First-principles data

1. Mg2ZnO3 (P3m1, trigonal): DFT (r2SCAN) unit-cell parameter a 3.268 Å, cell parameter along the c axis 15.31 Å, calculated density 3.800 g cm⁻³, mean nearest-neighbour (NN) spacing 1.971 Å, smallest first-neighbour distance of zinc 1.980 Å, d_max from Zn to its first coordination shell 1.990 Å
2. ordered PbS0.5Se0.5 (R-3m, rhombohedral), under 2 GPa: DFT-LDA (remark: without LO-TO splitting) highest optical phonon frequency at Γ 201 1/cm
3. NaLiS2 (P3m1), +0.75% biaxial strain in the (0001) plane: HSE06@PBE computed minimum direct band gap 2.301 eV
4. GePbCSn (R3m): DFT (r2SCAN) (remark: doubtful: it includes the strain energy of another functional's geometry) enthalpy of formation 0.78 eV per atom
5. CoNi2Cu4 (Imm2, orthorhombic), under uniaxial strain of +1.5% in the [010] direction: MACE-MPA-0 (machine-learned potential) volume per atom 11.5 Å^3/atom
6. Sn3CdO4, 2D slab: HSE06@PBE computed band gap 2.38 eV
7. RbNaMg2F6 (P4/mmm, tetragonal): PET-MAD-S 1.6 (machine-learned potential) (remark: without LO-TO splitting) highest optical phonon frequency at Γ 552 1/cm
8. In2PSb (P-4m2), P-4m2 order with 33% unlike pairs: DFT (PBE) volume per atom 31.1 Å^3/atom
9. WMoS2Se2 (P-6m2, hexagonal), +3.6% (0001) biaxial strain, out-of-plane dimension fixed: optB86b-vdW (remark: doubtful: so small a gap may close between the k-points) computed band gap 0.04 eV; vs experiment: WMoS2Se2 (alloy, P63/mmc): optical gap 1.74 eV (nanostructure, UV-Vis absorbance)
10. ScLaInAlO6 (R3): DFT-LDA CBM effective mass 0.45 m_e
11. rutile titanium(IV) oxide (P42/mnm, tetragonal), uniaxially strained by +4.5% along [110], zero transverse strain: Buckingham (force field) ΔE vs. the undeformed cell 27.75 meV per atom, uniaxial stress (tension positive) 18.09 GPa
12. MgSiPAs (R3m), +3% biaxial strain in the (0001) plane: DFT (PBEsol) strain perpendicular to the (0001) plane -1.761 %
13. TiCuAl2 (P4/mmm, tetragonal), at the lattice parameters of CoCuAl2: SevenNet-0 (machine-learned potential) (remark: doubtful: it relaxed to a cell whose proportions differ from the given one's by over 8%) C44 123.8 GPa, isotropic Poisson ratio (VRH) 0.383, longitudinal wave velocity of the polycrystalline aggregate 7.464 km/s, shear sound speed (polycrystalline) 3.248 km/s, Debye temperature Θ_D from the average sound velocity 470.4 K
14. Ga2NP (P3m1, trigonal), P3m1 atomic arrangement with 38% mixed pairs: DFT (PBE) computed band gap 0.00 eV
15. Ti5Nb2N7 (C2/m, monoclinic), C2/m atomic arrangement with 48% mixed pairs: DFT-LDA enthalpy of formation -2.20 eV per atom
16. WN (tungsten mononitride) (I4/mmm, tetragonal), +2.4% (001) biaxial strain, out-of-plane dimension fixed: DFT-LDA computed band gap 0.00 eV
17. ordered Cd0.2Hg0.8Te (I-4m2, tetragonal): PET-OMat-S+D3(BJ) (machine-learned potential) enthalpy of formation -0.14 eV per atom
18. Pb3Se2Te (P-3m1, trigonal), under biaxial strain of +0.75% in the (0001) plane: MACE-MPA-0 (machine-learned potential) volume per atom 32.1 Å^3/atom
19. LiRuGa2 (Fm-3m, cubic): DFT (PBE) DOS near E_F (about ±0.2 eV) 0.427 states/eV per atom, average band velocity magnitude at E_F 7.010 10⁵ m/s, Voigt–Reuss–Hill shear modulus 43.07 GPa, Hill Young's modulus E_H 114.9 GPa, C11 135.3 GPa, C12 105.8 GPa
20. NaLaZr2O6 (Imm2, orthorhombic), under biaxial strain of +3.6% in the (001) plane: DFT (r2SCAN) volume per atom 14.1 Å^3/atom
21. KLiTa2O6 (R32): DFT (PBEsol) computed band gap 2.51 eV
22. SnSi2O6 (C2, monoclinic), under 3 GPa: PET-OMat-S (machine-learned potential) volume per atom 13.6 Å^3/atom
23. PdFe3 (Fm-3m, cubic): DFT (PBEsol) DOS near E_F (about ±0.2 eV) 0.932 states/eV per atom, average band velocity magnitude at E_F 2.570 10⁵ m/s, maximum local spin moment 2.892 μB, Voigt–Reuss–Hill shear modulus 61.22 GPa, Hill Young's modulus E_H 166.4 GPa, C11 234.5 GPa
24. MoSTe (P-3m1, trigonal): PBE+D3(BJ) unit-cell parameter a 3.319 Å, cell parameter along the c axis 12.94 Å, calculated density 6.880 g cm⁻³, mean nearest-neighbour (NN) spacing 2.515 Å, smallest first-neighbour distance of molybdenum 2.420 Å, d_max from Mo to its first coordination shell 2.707 Å